Within HSE06, Na3S4U (Cmmm) is found to have a computed smallest direct gap of 2.40 eV.
N2Pr4Te3 (Pnma) was studied in HSE06 (remark: 4f levels left out), where its computed smallest direct gap equals 1.57 eV, its computed SOC-corrected band gap equals 1.32 eV and its computed smallest same-k valence-to-conduction gap with SOC equals 1.53 eV.
La5O2NS4 (C2/m) was studied in HSE06, where its computed smallest direct gap equals 2.76 eV and its computed SOC-corrected band gap equals 2.26 eV.
CeO6TiV2 (P1) was studied in HSE06, where its computed smallest direct gap equals 2.06 eV.
Rb2Tl2SnCl6 (C2/m) was studied in HSE06, where its computed smallest direct gap equals 3.68 eV, its computed SOC-corrected band gap equals 3.34 eV and its computed smallest same-k valence-to-conduction gap with SOC equals 3.45 eV.
C20H22N2O (P1) was studied in r2SCAN+rVV10, where its computed smallest direct gap equals 3.48 eV.
As measured, In0.25Ga0.75N (alloy, wurtzite, P63mc) has a band gap of 2.71 eV (film, spectroscopic ellipsometry). As measured, In0.25Ga0.75N (alloy, P63mc) has a band gap of 2.55 eV (film, 105 nm, 295 K, optical transmission). ordered In0.25Ga0.75N (Cm) was studied in GW (G0W0 from r2SCAN), where its computed smallest direct gap equals 2.31 eV, its quasi-particle pole strength at the valence band top equals 0.77, its quasiparticle weight at the conduction band minimum equals 0.81, its computed SOC-corrected band gap equals 2.31 eV and its computed smallest same-k valence-to-conduction gap with SOC equals 2.31 eV.
Within HSE06, Cs4H2S (I-42d) is found to have a computed smallest direct gap of 3.77 eV and a computed SOC-corrected band gap of 3.61 eV.